With HSE06, we obtain for CuGePS (11-20) (R3m, No. 160) (9.3 Å film) an electron affinity of 4.66 eV.
Calculations on the (100) surface of CoNi3 (Imm2) (3.7 Å film) with LDA yield a theoretical band gap of 0.00 eV.
Calculations on a neutral vacant Pb site (site 2 of 2) in ordered PbHf0.5Ti0.5O3 (Cm, No. 8) (30-atom cell, from the pure elements) with HSE06 (remark: doubtful: it includes the strain energy of another functional's geometry) yield a defect formation enthalpy ΔH_f of 5.53 eV.
With r2SCAN, we obtain for the (11-20) face of Ag4Al3 intermetallic (R-3m, No. 166) (7.2 Å film) an average nearest-neighbor distance ⟨d_NN⟩ of 2.732 Å, a film thickness measured between the outermost atomic centers of 5.745 Å and a shortest interatomic distance of 2.670 Å.
With r2SCAN+rVV10, we obtain for Co substituting for Cr in L12 CrPt3 (Pm-3m) (1 in 8) an electronic density of states near the Fermi level (within about 0.4 eV) of 1.087 states/eV per atom, a spin polarisation in the vicinity of the Fermi level of 41.27 % and a maximum atom-resolved spin moment of 3.143 Bohr magnetons.
With HSE06, we obtain for the (10-10) surface of Y3NiGa3Sn2 (P-62m) (6.2 Å film) (remark: doubtful: it includes the strain energy of another functional's geometry) an E_surf of 0.91 J/m^2.
With r2SCAN, we obtain for ordered Mg0.5Cd0.5O (Pmmn, No. 59) a mean atomic volume of 11.3 Å^3/atom.
Calculations on ordered Na2CaGeI0.5Cl5.5 (P1, No. 1) (close pair) with PBEsol yield a theoretical largest E_g near the Fermi energy of 3.510 eV and a theoretical occupied-unoccupied gap of 3.510 eV.
Experimentally, LaCuSe2 (P21/c) has a = 6.814, b = 7.582, c = 7.205 Å (153 K, X-ray diffraction, on the paper's own axes). With r2SCAN, we obtain for lanthanum copper selenide (LaCuSe2) (P21/c, No. 14) an a-axis lattice constant of 6.852 Å, a b of 7.594 Å, a lattice parameter c of 7.244 Å and a lattice parameter β (conventional cell) of 97.24 deg.
With PBEsol, we obtain for a neutral vacant Ag site in Ba8RhPtAg2 intermetallic (P2/m, No. 10) (24-atom cell, from the pure elements) a defect formation enthalpy ΔH_f of 0.19 eV.
With HSEsol, we obtain for Mg substituting for Zn in FeZn2Al6 intermetallic (P31m, No. 157) (1 in 12) an electronic density of states near the Fermi level (within about 0.4 eV) of 0.305 states/eV per atom.
With r2SCAN, we obtain for N substituting for O in MoCs2OCl5 (I4mm, No. 107) (1 in 4) an a-axis lattice constant of 7.187 Å, a lattice parameter c of 10.54 Å, a mean separation between the doped site and its nearest neighbour (NN) of 1.645 Å and a relative change in volume per atom of -0.154 %.
With PET-OMat-S (machine-learned potential), we obtain for BaMg2Te3 (Immm) a mean atomic volume of 33.9 Å^3/atom.
Calculations on Al substituting for Ti in alpha-AuTi (1 in 16) with r2SCAN+rVV10 yield a substitutional energy of 0.29 eV.
With PBEsol, we obtain for LuHOSe (P21/m, No. 11) (remark: without LO-TO splitting) a highest-frequency Γ mode without LO–TO splitting of 3441 cm⁻¹.
With PBEsol, we obtain for a neutral vacant Ta site in Ta3In intermetallic (Pm-3n, No. 223) (32-atom cell) an electronic density of states near the Fermi level (within about 0.4 eV) of 1.110 states/eV per atom.
With WC, we obtain for Mo3GeSi5 (010) (Imm2, No. 44) (9.6 Å film) an electronic density of states near the Fermi level (within about 0.2 eV) of 0.520 states/eV per atom.
Calculations on Ti substituting for Pt in Pt2Al3 intermetallic (P-3m1, No. 164) (1 in 18) with PBEsol yield a substitutional energy of 3.71 eV.
With r2SCAN+SOC, we obtain for the (100) face of La2Pd2Sn intermetallic (P4/mbm, No. 127) (11.7 Å film) an electronic density of states near the Fermi level (within about 0.2 eV) of 0.527 states/eV per atom.
When CaGeO3 (Pnma) is measured, the volume is 10.32 Å³/atom (diffraction). Calculations on CaGeO3 perovskite (Pnma, No. 62) with r2SCAN+rVV10 yield a mean atomic volume of 10.3 Å^3/atom.
Calculations on Ni6GaAl5 intermetallic (Cmmm, No. 65) with MACE-MPA-0 (machine-learned potential) yield a softest optical mode frequency at q = 0 (negative if unstable) of 86.97 cm⁻¹.
Calculations on a neutral Mg-on-Al antisite defect in MgRh2Al intermetallic (P4/mmm, No. 123) (32-atom cell) with r2SCAN yield an electronic density of states near the Fermi level (within about 0.4 eV) of 0.321 states/eV per atom.
Calculations on the (001) face of ScPd4Au5 intermetallic (P-1, No. 2) (12.1 Å film) with PBEsol yield an electronic density of states near the Fermi level (within about 0.2 eV) of 0.353 states/eV per atom.
Calculations on pyrite-type MgTe2 (110) (5.0 Å film) with HSE06@PBE yield a VBM depth below vacuum of 5.46 eV.
With r2SCAN, we obtain for CoMn2TiO6 (R3) an a-axis lattice constant of 5.010 Å and a lattice parameter c of 13.93 Å.
With HSE06, we obtain for the (10-10) surface of RuRh2Pd (R-3m) (7.7 Å film) (remark: doubtful: it includes the strain energy of another functional's geometry) an E_surf of 2.46 J/m^2.
In the lab, Cu3SbSe4 (I-42m) shows a band gap of 0.31 eV. With SG4, we obtain for famatinite-type Cu3SbSe4 a theoretical band gap of 0.00 eV.
With PBEsol+DMFT, we obtain for FeRh2Al3 intermetallic (P4/mmm, No. 123) a largest persistent d-electron local moment in the paramagnet of 0.408 Bohr magnetons, a largest equal-time local magnetic moment of any d shell of 1.662 Bohr magnetons and a QP mass enhancement of 1.437.
With HSE06, we obtain for a neutral Mo-on-Hf antisite in Hf2Zr3MoN6 (P31m) (36-atom cell) an electronic density of states near the Fermi level (within about 0.4 eV) of 0.265 states/eV per atom.
With r2SCAN, we obtain for zircon-type CrLuO4 (110) (4.9 Å film) a maximum atom-resolved spin moment of 0.817 Bohr magnetons.
Calculations on LiZrAu4 intermetallic (F-43m, No. 216) with MS0 yield a theoretical band gap of 0.00 eV.
Calculations on a neutral Zr-on-In antisite defect in Zr2PdNi3In2 intermetallic (P-4m2, No. 115) (32-atom cell, from the pure elements) with r2SCAN+rVV10 yield a defect formation enthalpy ΔH_f of 0.53 eV.